Simulation summary

- trigonal HfZrVN3 (space group P3m1): PET-MAD-S 1.6 (machine-learned potential) (remark: without LO-TO splitting) highest-frequency Γ mode without LO–TO splitting 579 cm^-1
- rhombohedral Ru2PtAgAl4 (space group R-3m): SevenNet-0 (machine-learned potential) (remark: without LO-TO splitting) highest-frequency Γ mode without LO–TO splitting 281 cm^-1
- rhombohedral MgZnO2 (space group R-3m), +1.5% biaxial strain in the (0001) plane, other dimensions held: rigid-ion Morse (force field) (remark: without LO-TO splitting) highest-frequency Γ mode without LO–TO splitting 681 cm^-1
- orthorhombic SnO (tin(II) oxide) (space group Pmn2_1), +2.4% biaxial strain in the (010) plane, other dimensions held: DFT-LDA (remark: without LO-TO splitting) highest-frequency Γ mode without LO–TO splitting 480 cm^-1
- ZnSe (zinc monoselenide): PET-MAD-S 1.6 (machine-learned potential) (remark: without LO-TO splitting) highest-frequency Γ mode without LO–TO splitting 208 cm^-1; vs measured: highest zone-centre phonon = 205 cm⁻¹ (zinc blende, powder, 300 K, Raman scattering)
- Cd3SeTe2 (space group P3m1): PBE+D3 (remark: without LO-TO splitting) highest-frequency Γ mode without LO–TO splitting 183 cm^-1
- GeBi2Te4, two-dimensional crystal, +2% biaxial strain in its plane: MACE-MPA-0 (machine-learned potential) (remark: without LO-TO splitting) highest-frequency Γ mode without LO–TO splitting 181 cm^-1
- WC-type niobium(III) nitride (space group P-6m2): GGA-PBEsol (remark: without LO-TO splitting) highest-frequency Γ mode without LO–TO splitting 548 cm^-1